Calculated properties

Compound, Symmetry, Case, Theory, Remark, Result, lab value
MgZn₂C₃N₆, C2/m, -, DFT-LDA, -, mean atomic volume 10.3 Å3/atom, -
BaIr₂Cu, R3m, -, PET-OMat-S (machine-learned potential), without LO-TO splitting, top zone-centre optical mode 208 1/cm, -
MnP-type VS, -, +1% equibiaxial strain in (001), GGA-PBEsol, without LO-TO splitting, top zone-centre optical mode 407 1/cm, -
Mn₂Co₃Ga, Cmmm, -, r²SCAN, -, total magnetic moment per atom 1.41 μB per atom, -
V₆IrGe, Pm3̄, -, GGA-PBEsol, -, density of states within about 0.2 eV of the Fermi energy 1.058 states/eV per atom; arithmetic mean of the Voigt and Reuss shear moduli 108.3 GPa; Hill-averaged Young's modulus 280.2 GPa; elastic stiffness c11 397.3 GPa; elastic stiffness c12 140.5 GPa; elastic stiffness c44 96.67 GPa, -
LuAl, Pm3̄m, "+1.6% [001] uniaxial strain, lateral dimensions fixed", r²SCAN, -, calculated bandgap energy 0.00 eV, -
RuSn, Pm3̄m, -, PET-OMAD-S (machine-learned potential), -, arithmetic mean of the Voigt and Reuss shear moduli 72.80 GPa; Hill-averaged Young's modulus 191.8 GPa; elastic stiffness c11 288.2 GPa; elastic stiffness c12 118.4 GPa; elastic stiffness c44 65.67 GPa; highest Γ-point phonon frequency of the simulation cell 218.1 1/cm, -
rocksaline MgMoN₂, -, uniaxially strained by -1% along [0001], r²SCAN, -, mean atomic volume 9.6 Å3/atom, "unstrained MgMoN2 (P63/mmc): volume = 9.68 Å³/atom (298 K, diffraction)"